Formula  Symmetry  System  Theory  Result  measured
Ge4N4OS  Cm  -3% biaxial (001) strain at constant perpendicular cell length  DFT-LDA  strain energy per atom 17.18 meV per atom; avg. in-plane stress (+ = tension) -6.268 GPa  -
SnSb2Te4  R-3m  -  rev-vdW-DF2  atomic volume 32.7 Å³ per atom  volume 31.94 Å³/atom (diffraction)
alpha-PbO2-type SnO2  Pbcn  -  PET-MAD-S 1.6 (machine-learned potential)  atomic volume 11.9 Å³ per atom  SnO2 (P42/mnm): volume 11.97 Å³/atom (diffraction)
RuPdGe2  Pmn21  -  r2SCAN meta-GGA  longest Pd bond length in the first coordination shell 2.594 angstrom  -
CoNi2Si6  Immm  -  DFT (PBEsol)  ΔHf -0.53 eV per atom  -
WMoS4  Pm  +2.4% biaxial strain in the (001) plane, other dimensions held  PBE+D3(BJ)  average nearest-neighbor distance ⟨dNN⟩ 2.419 angstrom; shortest bond length from W to its first coordination sphere 2.393 angstrom; longest W bond length in the first coordination shell 2.822 angstrom  -
Cs6OI4  R-3c  -  MACE-MPA-0 (machine-learned potential)  B0 9 GPa  -
rutile TiO2  -  -  r2SCANh  calculated direct band gap 3.094 eV  smallest direct gap 3.2 eV (rutile)